With MACE-MPA-0 (machine-learned potential), we obtain for ordered Sr2Zn0.5Cd0.5Ge2OS6 (P-4) an elastic constant C44 of 16.48 GPa, a Poisson's ratio (Hill average) of 0.285, a longitudinal speed of sound in a polycrystal of 4.366 km/s, a transverse speed of sound in a polycrystal of 2.392 km/s and an elastic Debye temperature of 273.6 K.
With DFT (r2SCAN), we obtain for ordered CsSbTe0.5Se1.5 (P1) a formation energy of -0.78 eV/atom.
Calculations on ordered MgPbP1.5As0.5 (C2) (same cell size and shape as Mg2Sn2P3As) with DFT (r2SCAN) yield a theoretical band gap of 0.78 eV.
With hybrid DFT (HSE06), we obtain for Ca5Mn5O13 (P4/m) (remark: not the ground state; doubtful: it includes the strain energy of another functional's geometry) a formation energy of -2.37 eV/atom.
With DFT-PBEsol, we obtain for r-TiAl2 a density of states within about 0.4 eV of the Fermi level of 0.458 states/eV per atom.
With PET-OMat-S (machine-learned potential), we obtain for Cr3GaC2 (P63/mmc) a lowest optical phonon at the zone centre (negative if imaginary) of 71.27 cm⁻¹.
With hybrid DFT (HSE06), we obtain for C10H14FeN4O12 (P-1) (at 4 GPa) a largest spin moment on one atom of 3.597 μB.
With DFT-PBEsol, we obtain for Ag2Al2S2TeSe (P1) (P1 order with 50% unlike pairs) a formation energy of -0.43 eV/atom.
Calculations on ordered ZnGeP0.5As1.5 (P1) (-1% [100] uniaxial strain) with DFT (r2SCAN) yield an energy relative to the unstrained cell of 0.809 meV/atom and a uniaxial stress, positive in tension of -1.146 GPa.
With DFT-PBEsol, we obtain for V3PtB4 (Pmmm) (+3% equibiaxial strain in (001)) a density of states within about 0.2 eV of the Fermi level of 0.751 states/eV per atom, an energy relative to the unstrained cell of 20.80 meV/atom and a mean in-plane stress, positive in tension of 12.27 GPa.
With PET-OMat-S (machine-learned potential), we obtain for Ir2RhAl4 (R-3m) a shear modulus (Hill average) of 72.95 GPa, a Young's modulus (Hill average) of 191.5 GPa, an elastic constant C11 of 284.1 GPa, an elastic constant C12 of 118.9 GPa, an elastic constant C13 of 119.4 GPa and an elastic constant C33 of 252.6 GPa.
With hybrid DFT (HSE06), we obtain for MoWB (P4/mbm) a density of states within about 0.4 eV of the Fermi level of 0.439 states/eV per atom, a shear modulus (Hill average) of 174.3 GPa, a Young's modulus (Hill average) of 446.5 GPa, an elastic constant C11 of 565.1 GPa, an elastic constant C12 of 225.6 GPa and an elastic constant C13 of 229.0 GPa.
Calculations on Pb4As2O (I4mm) with DFT-PBEsol yield a lowest optical phonon at the zone centre (negative if imaginary) of -49.23 cm⁻¹.
With vdW-DF2, we obtain for GeC2As4 (Pn-3m) a density of states within about 0.4 eV of the Fermi level of 0.847 states/eV per atom.
With DFT (LDA), we obtain for Hf2Co6C (Fm-3m) (ferromagnetically ordered) a density of states within about 0.2 eV of the Fermi level of 0.700 states/eV per atom, a spin polarisation near the Fermi level of -12.04 % and a largest spin moment on one atom of 0.319 μB.
With DFT-PBEsol, we obtain for ordered Mg0.4Cd0.6S (I-4m2) a volume of 23.8 Å³/atom.
With DFT (r2SCAN), we obtain for Sr2FeTaO6 (Fm-3m) a lattice constant a of 7.962 Å, a density of 6.686 g/cm³ and a mean distance to the nearest neighbour of 2.148 Å.
Calculations on TaCrFe4 (P-3m1) (same cell size and shape as TaMoFe4) with DFT (r2SCAN) yield a mean distance to the nearest neighbour of 2.517 Å and a mean distance from the Cr site to its 16 nearest neighbours of 2.849 Å.
With DFT-PBEsol, we obtain for Sr2FeIr4Ge3 (P-4m2) (+0.75% [110] uniaxial strain) a magnetic moment of 0.31 μB/atom.
With hybrid DFT (HSE06), we obtain for Sn2Re2Se5Te3 (P3m1) a theoretical band gap of 0.00 eV.
Calculations on Lu3PdNi2 (P4/mmm) (+1% biaxial strain in the (100) plane) with MACE-MPA-0 (machine-learned potential) yield an energy relative to the unstrained cell of 1.938 meV/atom and a mean in-plane stress, positive in tension of 1.637 GPa.
With DFT-PBEsol, we obtain for Ba3Tl2P4 (C2/c) a theoretical smallest direct gap of 0.707 eV.
In experiments on unstrained Pt2Si (I4/mmm), the volume is 15.49 Å³/atom (diffraction). Calculations on Pt2Si (I4/mmm) (+2% uniaxial strain along [110]) with DFT-PBEsol yield a volume of 15.4 Å³/atom.
Measurements on unstrained Nb2AlC (P63/mmc) find a bulk modulus of 208 GPa (anvil cell compression). With hybrid DFT (HSE06), we obtain for Nb2AlC (P63/mmc) (on the lattice of Zr2AlC) a bulk modulus of 71 GPa.
Calculations on CoCu (P-3m1) (under 5 GPa) with PBEsol+DMFT yield a largest lasting moment of a d shell in the paramagnet of 0.695 μB, a largest instantaneous moment of a d shell of 1.581 μB and a mass enhancement of the quasiparticles of 1.981.
With DFT (r2SCAN), we obtain for PdAuAl2 (C2/m) a formation energy of -0.60 eV/atom.
Calculations on Mg2IrO4 (P2/m) with DFT-PBEsol (remark: doubtful) yield a lowest optical phonon at the zone centre (negative if imaginary) of 96.84 cm⁻¹.
Calculations on ScCu5 (F-43m) with r²SCAN+SOC yield a formation energy of -0.17 eV/atom.
Calculations on In5N2As2Sb (Cm) with DFT (r2SCAN) yield a formation energy of -0.07 eV/atom.
With GW (G₀W₀@HSE06), we obtain for Sr2MoO5 (I4mm) (same cell size and shape as Ba2MoO5) a theoretical band gap of 5.35 eV.
With DFT (r2SCAN), we obtain for Nb2Co3Al (P4/mmm) (+1.5% equibiaxial strain in (110)) a lattice constant a of 2.774 Å, a lattice constant c of 10.25 Å, a density of 8.206 g/cm³, a mean distance to the nearest neighbour of 2.542 Å, a shortest distance from Al to its first shell of neighbours of 2.431 Å and a longest distance from Al to its first shell of neighbours of 2.482 Å.
With MS-PBEl, we obtain for Zr2Ti3Si4 (P21/c) a density of states within about 0.4 eV of the Fermi level of 0.597 states/eV per atom.